Simulation summary

SevenNet-l3i5+D3(BJ) (machine-learned potential) gives the (0 0 1) surface of BaScCuTe3 [P21/m, #11] (film thickness 9.2 Å) a surface energy of 0.47 J/m². r2SCAN gives the (0 1 0) surface of Nb3Mo2Ru [Cmmm, #65] (film thickness 13.5 Å) a surface energy of 2.66 J/m². PBEsol gives AgCu3In [P-1] a bulk modulus of 119 GPa. HSE06 gives Li3Hg2In3Se3S5 [P1] an energy of formation of -0.85 eV per atom. BEEF-vdW predicts that a S-for-O substitution (next to 1 Ti) in K2Ti2O5 [C2/m, #12] (1 out of 20) (remark: doubtful: it includes the strain energy of another functional's geometry) has a substitution energy of 2.51 eV. r²SCAN+SOC predicts that the (1 1 0) surface of Zr4TiN5 [I4/m, #87] (film thickness 5.0 Å) has a density of states within about 0.2 eV of the Fermi level of 0.431 states/eV per atom. PBEsol gives Ni2Pt2AlSi7 [Fmm2, #42] (remark: doubtful) an energy of mixing from NiPtAl4 and NiPtSi4 in the P4/mmm structure of -50.72 meV/atom. LAK predicts that Y3Al2S6 [C2/m, #12] has a density of states within about 0.4 eV of the Fermi level of 0.473 states/eV per atom. PBEsol predicts that K3FeO2 [P41212, #92] has a lattice constant a of 6.045 Å and a lattice constant c of 14.30 Å. Experiment gives it a = 6.042, c = 14.027 Å (X-ray powder diffraction). rev-vdW-DF2 predicts that Li3LuBr6 [C2] has a calculated widest gap near the Fermi level of 4.456 eV and a calculated gap between filled and empty levels of 4.456 eV. PET-OMat-S (machine-learned potential) predicts that a neutral vacancy on the S sublattice in ZnIn2SSe3 [P1, #1] (35-atom supercell, referenced to the pure elements) has a defect formation energy of 1.87 eV. r2SCAN predicts that a Cr-for-Ta substitution in rock-salt TaC [Fm-3m, #225] (1 out of 16) has a substitution energy of 1.57 eV.